Calculated properties

Crystal	Symmetry	lab value	Theory	Theoretical band gap [eV]
NaNbN2	Pna21	-	HSE06 hybrid DFT	3.33
ScNiB3	P3m1	-	r2SCAN meta-GGA	0.00
Yb3AsN	#62	-	HSE06 hybrid DFT	0.39
Hf4Te23	#12	-	r2SCAN+D4	0.00
Sb2O3	Fd-3m	band gap 4.2 eV (senarmontite)	HSE06 hybrid DFT	4.34
Lu3TaO7	C2221	-	r2SCANh	4.79
Cd26RbS26F	#225	-	r2SCANh	1.58
TaAsO4	#82	-	r2SCAN meta-GGA	3.97
Sr24MoSi7O7N	P1	-	HSE06 hybrid DFT	0.25
Cu2K4Te2S	#60	-	HSE06 hybrid DFT	2.77
ordered Sr1.25Ca0.75Nb2SiO7	#1	-	HSE06 hybrid DFT	2.08
RbBO2	R-3c	-	GW (G₀W₀@r2SCAN)	7.31
Al2MgSe4	#166	-	optB86b-vdW	1.08
potassium oxide (K2O)	#166	-	HSE06+D3	1.81
Ti6Pd16Be7	Fm-3m	-	DFT-LDA	0.00
Co2BaF6	#225	-	HSE06 hybrid DFT	5.01
magnesium tantalate (MgTa2O6)	#162	MgTa2O6 (P42/mnm): band gap 4.28 eV (absorption edge in optical transmission)	HSE06 hybrid DFT	5.28
Nb4Mn3Fe	Im-3m	-	r2SCAN meta-GGA	0.00
gallium molybdate (Ga2Mo3O12)	#148	-	HSE06 hybrid DFT	5.12
Mo3TlSe3	#176	band gap 0 eV (Fe3Te3Tl type, a metal, no gap)	r2SCAN meta-GGA	0.00
InZnAsTe	#31	-	DD-r2SCANH with spin-orbit coupling	1.16
RhLaSe3	#62	-	r2SCAN+rVV10	0.39
BaLu2Hf4S12	C2/m	-	r2SCAN+rVV10	1.98
HfLi2GeO5	#129	-	DD-RSH-CAM with spin-orbit coupling	7.90